The (100) surface plane of ordered AlP0.4As0.6 in I-4m2, tetragonal (4.0-Å-thick slab) was studied in r²SCAN, where its E_surf equals 0.74 J m⁻².
A neutral S vacancy (site 2 of 2) in SnPt3S4Se4 in P2/m (24-atom cell, from the pure elements) was studied in r²SCAN (remark: doubtful: it includes the strain energy of another functional's geometry), where its energy of formation equals 2.12 eV.
Nb substituting for Sn in HfSnSe4 in P-3m1 (16.7% Nb) was studied in r2SCAN+D3(BJ), where its cell parameter a equals 3.783 Å, its c-axis length equals 24.80 Å, its average bond length at the dopant site (6 nearest neighbors) equals 2.610 Å and its volume change per atom equals -0.429 %.
Within PET-MAD-S 1.6+D3(BJ) (machine-learned potential), ordered Bi2S1.5Te1.5 in C2/m, monoclinic is found to have a Hill-averaged shear modulus GH of 18.00 GPa and an aggregate Young's modulus Y (VRH) of 45.50 GPa.
Within DFT-LDA, a neutral As-on-Al antisite (AsAl) (next to 3 As and 1 Sb) in ordered AlP0.2As0.4Sb0.4 in Cm, monoclinic (30-atom cell, μi = μi(pure element)) (remark: doubtful: it includes the strain energy of another functional's geometry) is found to have an energy of formation of 1.95 eV.
Within WC, Pb on the Li site (PbLi) in KLiTe in P4/nmm, tetragonal (+1.5% biaxial strain in the (001) plane, 1/8 doping) (remark: doubtful: the moment doesn't fit the electron count, so bands are partly filled on this k-mesh) is found to have a total magnetic moment per cell of 0.778 μ_B and a maximum local spin moment of 0.104 μ_B.
CuAl7 in Cmmm, orthorhombic was studied in AM05 (remark: doubtful: the k-mesh, or the interpolation on it, may be too coarse), where its density of states within about 0.2 eV of the Fermi energy equals 0.363 states/eV per atom.
A neutral S-on-Se antisite (SSe) (site 1 of 3) in Pb6SSe3Te2 in P3m1, trigonal (48-atom cell, μi = μi(pure element)) was studied in GGA-PBEsol, where its energy of formation equals 0.02 eV.
Within vdW-DF-cx, S in C2, monoclinic (remark: doubtful: it relaxed to a cell whose proportions differ from the given one's by over 8%) is found to have a volume of 21.2 A^3/atom. Measurements on S (Fddd) find a volume of 25.78 Å³/atom (diffraction).
Be substituting for Al in wurtzite AlAs in P63mc (1 in 18) was studied in r²SCAN, where its cell parameter a equals 3.987 Å, its c-axis length equals 6.557 Å, its average bond length at the dopant site (4 nearest neighbors) equals 2.304 Å and its volume change per atom equals -1.367 %.
Within GGA-PBEsol, the (10-10) surface of TiSi in P63/mmc (5.9 Å film) is found to have an E_surf of 1.49 J m⁻².
Within GGA-PBEsol, the (010) surface plane of AuAl in P21/m, monoclinic (8.7-Å-thick slab) (remark: doubtful: it includes the strain energy of another functional's geometry) is found to have an E_surf of 1.21 J m⁻².